DFT results

| Compound | Symmetry | Case | Theory | Computed band gap [eV] | measured |
|---|---|---|---|---|---|
| Y4N2Te3(010) | C2/m | 4.0 Å film | HSEsol | 2.91 | - |
| intermetallic AgIn4(100) | I4/m | 10.3 Å film | DFT (r2SCAN) | 0.00 | - |
| intermetallic NiAl12(001) | Im-3 | 11.2 Å film | HSE12s | 0.00 | - |
| intermetallic Sc4Co(101) | I4/m | 5.9 Å film | DFT-PBEsol | 0.00 | - |
| intermetallic Mg3HfNi4 | P4/mmm | - | HISS | 0.00 | - |
| ordered AlP0.6As0.4(100) | C2 | 13.2 Å film | HISS | 1.07 | - |
| Sn3O4 | P21/c | - | M06-HF | 7.99 | Sn3O4 (P21/c): band gap = 2.46 eV (powder, nanostructure, UV-vis diffuse reflectance) |
| ZrSn3O8 | I-42m | - | HSE12 | 4.06 | - |
| Mg2Cd2HgSeTe4 | C2 | - | hybrid DFT (HSE06) | 1.78 | - |
| intermetallic Ir4Al | - | thin film exposing the (100) face, about 9 Å thick ({310} on the underlying cubic axes) | DFT (r2SCAN) | 0.00 | - |
| intermetallic V5Cr(10-10) | P63/mmc | 12.8 Å film | HSE12s | 0.00 | - |
| LaPdP (lanthanum palladium phosphide) | P63/mmc | (11-20) face, 4.2 Å film | DFT-PBEsol | 0.44 | - |
| ThOHCl | R-3m | two-dimensional (2D) nanosheet, 1 layer | HISS | 6.26 | - |
| Ni3Cu2Ga | C2/m | - | HISS | 0.00 | - |
| ordered Ba2Hf0.5Zr0.5O4 | Cmmm | - | MGGAC | 3.99 | - |
| ZrPtSSe3 | Pm | two-dimensional (2D) nanosheet, 1 layer | MS1 | 0.96 | - |